- diantimony tritelluride (Sb2Te3), isolated sheet, -0.5% biaxial strain in its plane: PET-MAD-S 1.6 (machine-learned potential) lowest optical phonon frequency at Γ (imaginary shown as negative) 47.03 cm^-1
- InSb3Se2Te4 [Cm, #8]: PET-OMat-S+D3(BJ) (machine-learned potential) V/N 29.5 Å^3/atom
- cubic trilithium bismuthide [Fm-3m, #225]: DFT-PBE bulk modulus B0 29 GPa
- ordered AgCl0.5Br0.5 [R-3m, #166], +1.5% biaxial strain in the (0001) plane: DFT-PBE lattice parameter a 4.115 angstrom, cell parameter along the c axis 19.33 angstrom, density ρ 5.819 g/cm^3, mean nearest-neighbour distance 2.854 angstrom, shortest center-to-vertex distance in the Cl coordination polyhedron 2.837 angstrom, longest Cl–neighbour distance in the first coordination sphere 2.837 angstrom
- lanthanum vanadium trioxide (LaVO3) [Pm-3m, #221]: DFT (LDA) (remark: not the ground state) density of electronic states g(E) within roughly 0.2 eV on either side of the Fermi level 0.531 states/eV per atom
- HfSSe [P3m1]: DFT (LDA) G_VRH 29.41 GPa, Young's modulus (Voigt–Reuss–Hill average) 71.74 GPa, elastic constant C11 142.2 GPa, elastic constant C12 29.16 GPa, elastic constant C13 10.48 GPa
- ordered Mg0.375Zn0.625Te [Pmm2, #25], Pmm2 order with 54% unlike pairs: PET-MAD-S 1.6 (machine-learned potential) (remark: without LO-TO splitting) maximum zone-center phonon frequency (no LO-TO splitting) 278 cm^-1
- Pd2GeSi [P21]: PET-OMat-S (machine-learned potential) lowest optical phonon frequency at Γ (imaginary shown as negative) 55.19 cm^-1
- GaAl3O6 [R3], -2.4% biaxial strain in the (0001) plane: DFT-r2SCAN (remark: doubtful) directionally averaged hole effective mass (harmonic mean) 1.907 m₀
- Bi2Sb4Se6Te3, isolated sheet: DFT-PBE formation energy from the elements -0.23 eV/atom
- CSi3 [C2]: DFT-PBEsol (remark: doubtful: it includes the strain energy of another functional's geometry) formation energy from the elements 0.38 eV/atom
- ordered Si0.5Sn0.5 [Pm-3m, #221]: DFT-r2SCAN V/N 20.9 Å^3/atom
- tungsten monocarbide (WC) [P63mc, #186], +2% biaxial strain in the (0001) plane: DFT-PBE V/N 12.8 Å^3/atom [observed: unstrained WC (P-6m2): volume = 10.38 Å³/atom (diffraction)]
- zirconium orthogermanate (ZrGeO4) [P4/nbm, #125]: SevenNet-0 (machine-learned potential) formation energy from the elements -2.50 eV/atom
- CdMnTe2 (cadmium manganese telluride) [P4/mmm, #123]: DFT-PBE (remark: not the ground state) V/N 26.8 Å^3/atom
- Ga2AlAs3 (gallium aluminum arsenide) [P3m1, #156], on the lattice of Ga2AlP3: PBE+D3(BJ) directionally averaged hole effective mass (harmonic mean) 0.194 m₀
- NbS2Se2W, isolated sheet, -0.75% biaxial strain in its plane: DFT-PBE E_vac − EF 5.57 eV
- TaMo3S8 (tantalum molybdenum sulfide) [P-6m2, #187]: GFN1-xTB (tight binding) (remark: doubtful: it relaxed to a cell whose proportions differ from the given one's by over 8%) density of electronic states g(E) within roughly 0.4 eV on either side of the Fermi level 0.218 states/eV per atom
- CaHBr [P4/nmm], +2% biaxial strain in the (001) plane: revPBE+D3(BJ) V/N 18.4 Å^3/atom [observed: unstrained CaHBr (P4/nmm): volume = 19.62 Å³/atom (diffraction)]
- beta-Si3N4 [P63/m]: PET-MAD-S 1.6 (machine-learned potential) V/N 10.4 Å^3/atom [observed: volume = 10.40 Å³/atom (295 K, diffraction)]
- SnSiO4 [P-6m2]: MACE-MPA-0 (machine-learned potential) (remark: without LO-TO splitting) maximum zone-center phonon frequency (no LO-TO splitting) 1125 cm^-1
- ordered In0.625Ga0.375Te0.375Se0.625 [Cm, #8]: SevenNet-l3i5+D3(BJ) (machine-learned potential) formation energy from the elements -0.40 eV/atom
- ordered CuCrP0.5As0.5 [P4mm, #99], +3.6% shear strain between [110] and [001]: DFT (LDA) calculated band-gap energy 0.00 eV
- B2 AgMg, -1.5% uniaxial strain along [110]: PBE+SOC V/N 18.5 Å^3/atom [observed: unstrained AgMg (Pm-3m): volume = 18.16 Å³/atom (diffraction)]
- In2SeS [P-6m2], +1.6% biaxial strain in the (0001) plane, other dimensions held: HSE06@PBE calculated minimum direct energy gap 0.945 eV
- Bi3GeSbTe7 [P3m1, #156]: DFT (LDA) (remark: doubtful: it includes the strain energy of another functional's geometry) formation energy from the elements -0.13 eV/atom
- MgHgZnS3 (magnesium mercury zinc sulfide) [P3m1, #156]: DFT-PBEsol formation energy from the elements -0.65 eV/atom
- Ga [Im-3m]: DFT-PBEsol density of electronic states g(E) within roughly 0.2 eV on either side of the Fermi level 0.415 states/eV per atom
- PbHfO3 [I4/m]: DFT-PBE calculated band-gap energy 2.34 eV [observed: PbHfO3 (perovskite, Pbam): band gap = 3.4 eV (optical measurement)]
- CoPdSi (cobalt palladium silicide) [F-43m, #216]: DFT-PBE (remark: without LO-TO splitting) maximum zone-center phonon frequency (no LO-TO splitting) 360 cm^-1
- ScSbSeTe2, sheet, +1% biaxial strain in its plane: DFT-PBEsol effective mass of electrons 0.24 m₀
- Ge2SbScTe5 [P3m1, #156], on the lattice of Ge2SbGaTe5: rev-vdW-DF2 calculated minimum direct energy gap 0.309 eV